Calculated properties

| Formula | Symmetry | Case | Method | Result | experiment |
|---|---|---|---|---|---|
| monoclinic Au2P5 | C2/m | - | HSE06 | computed bandgap 0.59 eV | - |
| monoclinic O2PbSr | Cc | - | r²SCAN+rVV10 | density ρ 7.75 g/cm³; energy relative to competing phases 21 meV per atom; crystal binding energy relative to isolated atoms 4.82 eV/atom | - |
| orthorhombic Ag2Ca3Si4 | Pbam | - | r²SCAN | atomic volume 21.7 Å3/atom | - |
| tetragonal Ir3Sn4Sr | P4/mmm | - | r²SCAN | density ρ 10.74 g/cm³; crystal binding energy relative to isolated atoms 4.90 eV/atom; DOS at EF 0.55 per eV per atom | - |
| monoclinic lithium metaborate | C2 | - | r²SCANh | computed bandgap 7.08 eV | LiBO2 (P21/c): optical gap 7.56 eV (vacuum-UV transmission cutoff) |
| tetragonal CsN3 | I4/mcm | - | the RPA on formation and cohesion (on PBEsol's orbitals) | energy of formation from the elements within the RPA -0.02 eV/atom; RPA atomization energy per atom 3.80 eV/atom | formation enthalpy -4.7 kcal/mol (298 K) |
| Ba2AsP5 | P1 | - | r²SCAN+rVV10 | density ρ 4.17 g/cm³; energy relative to competing phases 9 meV per atom; crystal binding energy relative to isolated atoms 3.99 eV/atom | - |
| orthorhombic magnesium hydroxide | Pmn2_1 | - | r²SCAN+D3 | computed minimum direct energy gap 5.29 eV | - |
| tetragonal CuPd2Sn | P4/mmm | - | r²SCAN | density ρ 10.68 g/cm³; energy relative to competing phases 44 meV per atom; crystal binding energy relative to isolated atoms 4.19 eV/atom; DOS at EF 0.36 per eV per atom | CuPd2Sn (cabriite, Pmmm): density 10.7 g/cm³ (calculated from measured cell, X-ray) |
| hexagonal B6CaMo2 | P6/mmm | - | PBE | enthalpy of formation -0.29 eV/atom | - |
| triclinic LiNa5O7Si2 | P-1 | - | HSE06 | computed bandgap 5.50 eV | - |
| monoclinic SSbSeTl | Pm | - | r²SCAN+rVV10 | density ρ 6.47 g/cm³; energy relative to competing phases 18 meV per atom; crystal binding energy relative to isolated atoms 3.12 eV/atom | - |
| eta-aluminum fluoride | - | - | PBE | enthalpy of formation -3.52 eV/atom | AlF3 (R-3c): formation enthalpy -355.8 kcal/mol, or -3.857 eV/atom (298 K) |
| rhombohedral Cl6Cr5O9 | R3 | - | r²SCAN+rVV10 | enthalpy of formation -1.64 eV/atom | - |
| rhombohedral FeO6V3 | R3 | double counting: fixed, kelvin: 600 | PBEsol+DMFT at 600 K with a fixed double counting, paramagnetic | paramagnetic DMFT band gap 0.0 eV; largest long-lived local moment along one axis in paramagnetic DMFT 3.7 μB; largest single-axis instantaneous local moment from dynamical mean-field theory 3.74 μB | - |
| monoclinic CoO6SrTe2 | P2_1/c | - | r²SCAN+U | computed bandgap 3.33 eV | - |
| rhombohedral Be3CoV2 | R-3m | - | r²SCAN | maximum local moment m_max 1.22 μB; Js 0.51 T; abs((N_↑ − N_↓)/(N_↑ + N_↓)) at EF 33 %; E(lowest non-FM order) − E(FM) 34 meV per magnetic atom | - |
| monoclinic BiK | P2_1/c | - | r²SCAN+rVV10 | density ρ 5.15 g/cm³; crystal binding energy relative to isolated atoms 2.21 eV/atom | - |
| BaPdSe2S4 | P42/m | - | r²SCAN+rVV10 | computed bandgap 0.56 eV | - |
| triclinic Fe3Li5O10Si2 | P1 | - | r²SCAN+U | computed minimum direct energy gap 1.17 eV | - |
| trigonal ordered KTe0.5Se1.5 | P-3 | - | r²SCAN+rVV10 | O2 uptake by weight in the first reaction step 2.7 % | - |
| rhombohedral Ba6Cr5O16Si | R3 | - | r²SCAN+U | density ρ 5.59 g/cm³; energy relative to competing phases 31 meV per atom | - |
| monoclinic Na2S3Ti | C2/m | - | r²SCAN+rVV10 | negative of the reaction energy for O2 uptake 5.27 eV per molecule; O2 uptake by weight in the first reaction step 12.6 % | - |
| orthorhombic Ga4LaPt | Cmcm | no spin | r²SCAN | atomic volume 19.4 Å3/atom | - |